DFT results

Task: estimate the r²SCAN result for a random substitutional alloy of Nb3SeS3 (P6_3/m).
Answer: average volume per atom 20 Å³ per atom

Q: What does r²SCAN give for a random substitutional alloy of MgGe0.5Ti0.5O3 (R-3)?
A: The average volume per atom is 10 Å³ per atom.

Q: What does r²SCAN give for a random alloy of Hf0.5Zr0.5SiO4 (I41/amd)?
A: The average volume per atom is 11 Å³ per atom.

Task: estimate the r2SCAN+rVV10 result for Sr2Sn(Se4)(OH)6·6H2O (P-1).
Answer: average volume per atom 11 Å³ per atom

Q: What does r2SCAN+rVV10 give for a random substitutional alloy of HfTe1.519S0.481 (P-3m1)?
A: The average volume per atom is 29 Å³ per atom.

Experiment gives Si (Fd-3m) a volume of 20.02 Å³/atom (diffraction).
Task: estimate the r²SCAN result for diamond cubic silicon (Fd-3m).
Answer: average volume per atom 20 Å³ per atom

Q: What does r²SCAN give for a random substitutional alloy of Pb0.143Zn0.857Se (F-43m) (remark: The cell didn't keep the structure that is given, since its atoms moved up to 1.3 Å from their sites, so its values are those of a distorted form)?
A: The average volume per atom is 24 Å³ per atom.

Task: estimate the r²SCAN result for Sc4SeS2 (R-3m).
Answer: average volume per atom 20 Å³ per atom

Q: What does r2SCAN+rVV10 give for a random substitutional alloy of Cr0.75Bi1.25S3 (P1) (remark: The cell didn't keep the structure that is given, since its atoms moved up to 1.3 Å from their sites, so its values are those of a distorted form)?
A: The average volume per atom is 23 Å³ per atom.

Task: estimate the r²SCAN result for a random substitutional alloy of IrSbTe0.75S0.25 (P2_13).
Answer: average volume per atom 22 Å³ per atom

Task: estimate the r2SCAN+rVV10 result for a random substitutional alloy of Sn0.378Pb0.622Se (Fm-3m).
Answer: average volume per atom 28 Å³ per atom

Task: estimate the r2SCAN+U result for a random alloy of YV0.125Al0.875O3 (Pnma).
Answer: average volume per atom 10 Å³ per atom

Q: What does r²SCAN give for a random substitutional alloy of Ti2Ga0.25Sn0.75C (P6_3/mmc)?
A: The average volume per atom is 15 Å³ per atom.

As measured, MgTiO3 (R-3) has a volume of 10.25 Å³/atom (diffraction).
Task: estimate the r²SCAN result for geikielite (magnesium titanate).
Answer: average volume per atom 10 Å³ per atom

When Mn4SiO4(TeO3)Br2 (P21/m) is measured, the volume is 15.41 Å³/atom (293 K, diffraction).
Q: What does r2SCAN+U+rVV10 give for Mn4SiO4(TeO3)Br2 (P21/m)?
A: The average volume per atom is 15 Å³ per atom.

Task: estimate the r2SCAN+rVV10 result for a random substitutional alloy of PtS0.52Te1.48 (P-3m1).
Answer: average volume per atom 24 Å³ per atom

Q: What does r²SCAN give for a random substitutional alloy of W0.767V0.233B (Cmcm)?
A: The average volume per atom is 10 Å³ per atom.

In the lab, MnAs (Pnma) shows a volume of 16.73 Å³/atom (diffraction).
Task: estimate the r²SCAN result for alpha-manganese arsenide (P6_3/mmc).
Answer: average volume per atom 17 Å³ per atom

Task: estimate the r²SCAN result for a random substitutional alloy of BaTi0.75Nb0.25O3 (Pm-3m).
Answer: average volume per atom 13 Å³ per atom

In experiments on YCo5 (P6/mmm), the volume is 14.02 Å³/atom (diffraction).
Q: What does r²SCAN give for YCo5 (P6/mmm)?
A: The average volume per atom is 14 Å³ per atom.

Q: What does r²SCAN give for cubic Al8SbAs7 (F-43m)?
A: The average volume per atom is 24 Å³ per atom.

Task: estimate the r2SCAN+rVV10 result for monoclinic RhPoBr (C2/m).
Answer: average volume per atom 26 Å³ per atom

Experimentally, K4SnO4 (P-1) has a volume of 19.83 Å³/atom (diffraction).
Task: estimate the r²SCAN result for triclinic potassium orthostannate (K4SnO4) (P-1).
Answer: average volume per atom 20 Å³ per atom

Task: estimate the r2SCAN+rVV10 result for monoclinic MnGeS4 (C2/m).
Answer: average volume per atom 19 Å³ per atom